First-principles data

La4GeSb (space group P21/m), (001) surface, 8.6 Å film
functional: DFT-HSE06
calculated band gap: 0.00 eV

palladium diselenide (PdSe2), (11-20)-cut slab, approximately 8 Å thick, with Pt on the outermost Pd sites
functional: HISS
calculated band gap: 0.00 eV

Pt3Co (space group #47), (110) slab, 6.6 Å slab
functional: DFT-HSE06
calculated band gap: 0.00 eV

YAgCu (space group I4mm), (110) surface, 12.5 Å film
functional: DFT-HSE06
calculated band gap: 0.00 eV

VZr2Ge6 (space group #21)
functional: DFT-PBEsol
calculated band gap: 0.00 eV

ordered In0.8Al0.2P (space group #119), (100) slab, 8.2 Å slab
functional: DFT-PBEsol
calculated band gap: 1.20 eV
observed: In0.8Al0.2P (P63mc): band gap 1.8 eV (nanostructure, 300 K, broad cathodoluminescence peak assigned to the shell)

SrInAlGe2 (space group P3m1)
functional: OFR2
calculated band gap: 0.00 eV

AgInBi (space group F-43m)
functional: DFT-HSE06
calculated band gap: 0.00 eV

orthorhombic perovskite sodium iron trifluoride, (100) slab, 8.5 Å slab
functional: WC
calculated band gap: 0.00 eV

Pb2RhSc3Y3 (space group #189)
functional: optPBE-vdW
calculated band gap: 0.00 eV

SrCuGe (space group I41md), (100) surface, 8.6 Å film
functional: DFT-r2SCAN
calculated band gap: 0.00 eV

Zn4Cd2S2TeSe3 (space group #5)
functional: optPBE-vdW
remark: doubtful: the gap is so narrow that the bands may be crossed or inverted
calculated band gap: 0.11 eV

IrV2WO8 (space group #44), (010) slab, 9.9 Å slab
functional: HISS
calculated band gap: 0.00 eV

scandium monosulfide (ScS) (space group #194), (10-10) slab, 9.2 Å slab
functional: DFT-r2SCAN
calculated band gap: 0.00 eV
observed: bulk ScS (Fm-3m): band gap 0 eV (a metal, no gap)

SnPt2Y (space group #194), (10-10) slab, 11.7 Å slab
functional: DFT-HSE06
calculated band gap: 0.00 eV

ordered PbS0.4Se0.6 (space group #71), (001) slab, 10.6 Å slab
functional: HSEsol
calculated band gap: 0.35 eV

Zn2Mg3Sr4, (110)-cut slab, ~8 Å thick, indexed on the ordered crystal's axes, outermost Zn replaced by Cd
functional: DFT-HSE06
calculated band gap: 0.00 eV

PtRu (space group #123)
functional: vdW-DF3-opt1
calculated band gap: 0.00 eV

CuRh5 (space group #12), (010) slab, 7.5 Å slab
functional: r²SCAN+D3(BJ)-ATM
calculated band gap: 0.00 eV

Tl2BeSiTe4 (space group #121), (100) slab, 8.3 Å slab
functional: MS0
calculated band gap: 0.68 eV

sodium thioarsenate (Na3AsS4) (space group #31)
functional: M08-HX
calculated band gap: 5.46 eV

MgRbSbBr6 (space group #149), (11-20) slab, 7.1 Å slab
functional: DFT-HSE06
calculated band gap: 4.21 eV

PtGdSi, (110)-cut slab, approximately 7 Å thick, with Au on the outermost Pt sites
functional: DFT-HSE06
calculated band gap: 0.00 eV

AlGaBa (space group #187), (11-20) slab, 4.4 Å slab
functional: DFT-HSE06
calculated band gap: 0.00 eV